PET-OMat-S (machine-learned potential) predicts that CdS2O7 (space group P-1) has a shear modulus (Hill average) of 12.19 GPa, a Young's modulus (Hill average) of 31.65 GPa, a Poisson's ratio (Hill average) of 0.299, a longitudinal speed of sound in a polycrystal of 3.813 km/s, a transverse speed of sound in a polycrystal of 2.043 km/s and an elastic Debye temperature of 267.3 K. MACE-MPA-0 (machine-learned potential) gives Y$_{5}$BSe$_{4}$ (space group I4/m, No. 87) a shear modulus (Hill average) of 45.45 GPa, a Young's modulus (Hill average) of 112.8 GPa, an elastic constant C11 of 135.6 GPa, an elastic constant C12 of 39.91 GPa, an elastic constant C13 of 27.56 GPa and an elastic constant C33 of 197.4 GPa. MACE-MPA-0 (machine-learned potential) predicts that B2 NiHf (space group Pm$\bar{3}$m, No. 221) has a shear modulus (Hill average) of 41.96 GPa, a Young's modulus (Hill average) of 114.4 GPa, an elastic constant C11 of 193.5 GPa, an elastic constant C12 of 112.2 GPa, an elastic constant C44 of 42.84 GPa and a Poisson's ratio (Hill average) of 0.363. GGA-PBEsol predicts that YNi2TaO6 (space group R3) (on the lattice of ScNi2TaO6) has a shear modulus (Hill average) of 56.52 GPa, a Young's modulus (Hill average) of 155.1 GPa, an elastic constant C11 of 287.7 GPa, an elastic constant C12 of 185.9 GPa and an elastic constant C13 of 163.1 GPa. GGA-PBEsol gives ordered Cd$_{0.6}$Hg$_{0.4}$S (space group Imm2, No. 44) a shear modulus (Hill average) of 16.85 GPa, a Young's modulus (Hill average) of 46.28 GPa, a Poisson's ratio (Hill average) of 0.373, a longitudinal speed of sound in a polycrystal of 3.746 km/s and a transverse speed of sound in a polycrystal of 1.683 km/s. GFN1-xTB (tight binding) gives NbPt$_{7}$ (space group Fm$\bar{3}$m, No. 225) a shear modulus (Hill average) of 16.99 GPa, a Young's modulus (Hill average) of 49.39 GPa, an elastic constant C11 of 202.4 GPa, an elastic constant C12 of 163.3 GPa, an elastic constant C44 of 15.46 GPa and a Poisson's ratio (Hill average) of 0.453. MACE-MPA-0 (machine-learned potential) gives CdMnSn (space group P4/nmm, No. 129) (remark: not the ground state) a shear modulus (Hill average) of 18.81 GPa, a Young's modulus (Hill average) of 50.16 GPa, an elastic constant C11 of 77.80 GPa, an elastic constant C12 of 28.13 GPa, an elastic constant C13 of 35.40 GPa and an elastic constant C33 of 105.6 GPa. MACE-MPA-0 (machine-learned potential) predicts that Co$_{2}$CuAl$_{4}$ (space group R$\bar{3}$m, No. 166) has a shear modulus (Hill average) of 67.93 GPa, a Young's modulus (Hill average) of 175.8 GPa, an elastic constant C11 of 254.6 GPa, an elastic constant C12 of 100.6 GPa, an elastic constant C13 of 81.64 GPa and an elastic constant C33 of 247.0 GPa. SevenNet-l3i5 (machine-learned potential) gives VRhTe (space group F$\bar{4}$3m, No. 216) a shear modulus (Hill average) of 16.62 GPa, a Young's modulus (Hill average) of 46.94 GPa, an elastic constant C11 of 104.2 GPa, an elastic constant C12 of 82.00 GPa, an elastic constant C44 of 21.77 GPa and a Poisson's ratio (Hill average) of 0.412. GGA-PBEsol predicts that MnGa$_{2}$Al$_{6}$ (space group P$\bar{6}$2m, No. 189) has a shear modulus (Hill average) of 44.92 GPa, a Young's modulus (Hill average) of 115.9 GPa, an elastic constant C11 of 181.9 GPa, an elastic constant C12 of 69.62 GPa, an elastic constant C13 of 51.54 GPa and an elastic constant C33 of 134.7 GPa. PET-MAD-S 1.6 (machine-learned potential) gives TaSi$_{6}$C$_{3}$Ge$_{4}$ (space group R3m, No. 160) a shear modulus (Hill average) of 56.45 GPa, a Young's modulus (Hill average) of 145.4 GPa, an elastic constant C11 of 177.9 GPa, an elastic constant C12 of 61.82 GPa, an elastic constant C13 of 76.83 GPa and an elastic constant C33 of 262.9 GPa. r²SCAN predicts that LaPbBi$_{2}$ (space group P4/mmm, No. 123) has a shear modulus (Hill average) of 13.79 GPa, a Young's modulus (Hill average) of 38.04 GPa, an elastic constant C11 of 60.67 GPa, an elastic constant C12 of 42.83 GPa, an elastic constant C13 of 50.56 GPa and an elastic constant C33 of 70.53 GPa. MACE-MPA-0 (machine-learned potential) gives Sr2MgAl7 (space group P-4m2) a shear modulus (Hill average) of 29.31 GPa, a Young's modulus (Hill average) of 73.78 GPa, an elastic constant C11 of 83.02 GPa, an elastic constant C12 of 27.40 GPa, an elastic constant C13 of 36.38 GPa and an elastic constant C33 of 94.74 GPa. PET-OMat-S (machine-learned potential) predicts that Ag4Au5Zn (space group P2/m) has a shear modulus (Hill average) of 18.00 GPa, a Young's modulus (Hill average) of 51.16 GPa, a Poisson's ratio (Hill average) of 0.421, a longitudinal speed of sound in a polycrystal of 3.069 km/s, a transverse speed of sound in a polycrystal of 1.133 km/s and an elastic Debye temperature of 147.3 K. r²SCAN predicts that TlCuSe (space group P6$_{3}$/mmc, No. 194) has a shear modulus (Hill average) of 20.93 GPa, a Young's modulus (Hill average) of 54.80 GPa, an elastic constant C11 of 100.5 GPa, an elastic constant C12 of 52.50 GPa, an elastic constant C13 of 25.98 GPa and an elastic constant C33 of 54.43 GPa. MACE-MPA-0 (machine-learned potential) predicts that yttrium disilicate (Y$_{2}$Si$_{2}$O$_{7}$) (space group Fd$\bar{3}$m, No. 227) has a shear modulus (Hill average) of 118.8 GPa, a Young's modulus (Hill average) of 302.9 GPa, an elastic constant C11 of 406.9 GPa, an elastic constant C12 of 133.2 GPa, an elastic constant C44 of 108.1 GPa and a Poisson's ratio (Hill average) of 0.275. In experiments on Y2Si2O7 (C2/m), the shear modulus is 65 GPa, the Young's modulus is 170 GPa and the Poisson's ratio is 0.32. MACE-MPA-0 (machine-learned potential) gives YSb$_{2}$O$_{4}$Cl (space group P4/mmm, No. 123) a shear modulus (Hill average) of 38.77 GPa, a Young's modulus (Hill average) of 100.4 GPa, an elastic constant C11 of 182.3 GPa, an elastic constant C12 of 98.90 GPa, an elastic constant C13 of 36.30 GPa and an elastic constant C33 of 94.91 GPa. PET-OMat-S (machine-learned potential) predicts that ordered Cd$_{0.25}$Zn$_{0.75}$Se$_{0.25}$Te$_{0.75}$ (space group Amm2, No. 38) has a shear modulus (Hill average) of 18.24 GPa, a Young's modulus (Hill average) of 47.69 GPa, a Poisson's ratio (Hill average) of 0.307, a longitudinal speed of sound in a polycrystal of 3.491 km/s, a transverse speed of sound in a polycrystal of 1.842 km/s and an elastic Debye temperature of 197.9 K. PET-OMat-S (machine-learned potential) predicts that Hf4Mn (space group Ibam) has a shear modulus (Hill average) of 20.14 GPa, a Young's modulus (Hill average) of 56.05 GPa, a Poisson's ratio (Hill average) of 0.391, a longitudinal speed of sound in a polycrystal of 3.013 km/s, a transverse speed of sound in a polycrystal of 1.273 km/s and an elastic Debye temperature of 156.5 K. PET-OMat-S (machine-learned potential) predicts that LiAuBi$_{2}$Se$_{4}$ (space group P2/m, No. 10) has a shear modulus (Hill average) of 15.04 GPa, a Young's modulus (Hill average) of 39.79 GPa, a Poisson's ratio (Hill average) of 0.323, a longitudinal speed of sound in a polycrystal of 2.732 km/s, a transverse speed of sound in a polycrystal of 1.398 km/s and an elastic Debye temperature of 158.8 K. PET-OMat-S (machine-learned potential) gives Lu$_{3}$Co$_{2}$Zn (space group P4/mmm, No. 123) a shear modulus (Hill average) of 40.02 GPa, a Young's modulus (Hill average) of 101.7 GPa, an elastic constant C11 of 136.9 GPa, an elastic constant C12 of 56.82 GPa, an elastic constant C13 of 47.86 GPa and an elastic constant C33 of 97.87 GPa. PET-OMat-S (machine-learned potential) gives LaIr$_{2}$GaSi (space group I4mm, No. 107) a shear modulus (Hill average) of 77.62 GPa, a Young's modulus (Hill average) of 194.2 GPa, an elastic constant C11 of 239.0 GPa, an elastic constant C12 of 106.9 GPa, an elastic constant C13 of 75.01 GPa and an elastic constant C33 of 192.9 GPa. PET-OMat-S (machine-learned potential) gives ordered Cs$_{0.5}$K$_{0.5}$ZnAs (space group P$\bar{3}$m1, No. 164) a shear modulus (Hill average) of 20.18 GPa, a Young's modulus (Hill average) of 48.60 GPa, an elastic constant C11 of 80.16 GPa, an elastic constant C12 of 19.06 GPa, an elastic constant C13 of 6.11 GPa and an elastic constant C33 of 40.96 GPa. PET-OMat-S (machine-learned potential) predicts that RbRhS2 (space group R-3m) has a shear modulus (Hill average) of 33.25 GPa, a Young's modulus (Hill average) of 84.54 GPa, an elastic constant C11 of 129.1 GPa, an elastic constant C12 of 36.82 GPa, an elastic constant C13 of 37.57 GPa and an elastic constant C33 of 83.33 GPa. SevenNet-l3i5 (machine-learned potential) predicts that Mn$_{2}$Zr$_{2}$CSn$_{2}$ (space group I4/mmm, No. 139) (remark: doubtful: the cell is unstable against strain in DFT) has a shear modulus (Hill average) of 35.77 GPa, a Young's modulus (Hill average) of 98.77 GPa, an elastic constant C11 of 168.6 GPa, an elastic constant C12 of 123.9 GPa, an elastic constant C13 of 108.7 GPa and an elastic constant C33 of 228.6 GPa. PET-OMAD-S (machine-learned potential) predicts that Al$_{3}$In$_{3}$P$_{2}$Bi$_{3}$Sb (space group Pmm2, No. 25) has a shear modulus (Hill average) of 19.50 GPa, a Young's modulus (Hill average) of 51.49 GPa, a Poisson's ratio (Hill average) of 0.320, a longitudinal speed of sound in a polycrystal of 3.579 km/s, a transverse speed of sound in a polycrystal of 1.840 km/s and an elastic Debye temperature of 198.1 K. SevenNet-0 (machine-learned potential) predicts that titanium orthosilicate (TiSiO$_{4}$) (space group P2$_{1}$, No. 4) has a shear modulus (Hill average) of 22.26 GPa, a Young's modulus (Hill average) of 43.60 GPa, a Poisson's ratio (Hill average) of -0.021, a longitudinal speed of sound in a polycrystal of 4.586 km/s, a transverse speed of sound in a polycrystal of 3.276 km/s and an elastic Debye temperature of 398.0 K. BEEF-vdW predicts that InAl$_{3}$NAs$_{3}$ (space group Pmm2, No. 25) has a shear modulus (Hill average) of 39.59 GPa, a Young's modulus (Hill average) of 100.8 GPa, a Poisson's ratio (Hill average) of 0.273, a Vickers hardness (empirical estimate) of 5.979 GPa and a longitudinal speed of sound in a polycrystal of 5.400 km/s. GGA-PBEsol predicts that ordered Hg$_{0.75}$Zn$_{0.25}$S$_{0.25}$Te$_{0.75}$ (space group R3m, No. 160) has a shear modulus (Hill average) of 14.76 GPa, a Young's modulus (Hill average) of 39.95 GPa, an elastic constant C11 of 70.59 GPa, an elastic constant C12 of 37.12 GPa, an elastic constant C13 of 28.90 GPa and an elastic constant C33 of 77.39 GPa. SevenNet-l3i5 (machine-learned potential) predicts that Re$_{5}$Ga (space group Cmmm, No. 65) has a shear modulus (Hill average) of 45.80 GPa, a Young's modulus (Hill average) of 130.8 GPa, a Poisson's ratio (Hill average) of 0.428, a longitudinal speed of sound in a polycrystal of 4.451 km/s, a transverse speed of sound in a polycrystal of 1.581 km/s and an elastic Debye temperature of 216.3 K. PET-OMat-S (machine-learned potential) gives NaGaP (space group C2/m, No. 12) a shear modulus (Hill average) of 18.60 GPa, a Young's modulus (Hill average) of 47.84 GPa, a Poisson's ratio (Hill average) of 0.286, a longitudinal speed of sound in a polycrystal of 4.463 km/s, a transverse speed of sound in a polycrystal of 2.442 km/s and an elastic Debye temperature of 289.5 K. PET-OMat-S (machine-learned potential) predicts that Zr3B4 (space group Immm) has a shear modulus (Hill average) of 160.9 GPa, a Young's modulus (Hill average) of 373.7 GPa, a Poisson's ratio (Hill average) of 0.162, a longitudinal speed of sound in a polycrystal of 8.027 km/s, a transverse speed of sound in a polycrystal of 5.100 km/s and an elastic Debye temperature of 726.2 K.